Cl4CuIn [P2/m, No. 10]; optB88-vdW; calculated direct gap Eg,dir 0.465 eV
SiO2 [Fd-3m], +1.2% uniaxial strain along [111]; GGA-PBEsol; calculated direct gap Eg,dir 5.413 eV [measured: unstrained SiO2 (P42/mnm): optical gap 8.75 eV (single crystal, 290 K, optical absorption threshold)]
MoS3Se3W2, free-standing 2D crystal, +2.4% uniaxial strain in its plane, at right angles to a shortest lattice vector; r²SCAN (remark: doubtful); electron affinity χ 4.00 eV
PS4Sc [I-4, No. 82]; PET-OMAD-S (machine-learned potential) (remark: doubtful: it relaxed to a cell whose proportions differ from the given one's by over 8%; without LO-TO splitting); top zone-centre optical mode 537 cm⁻¹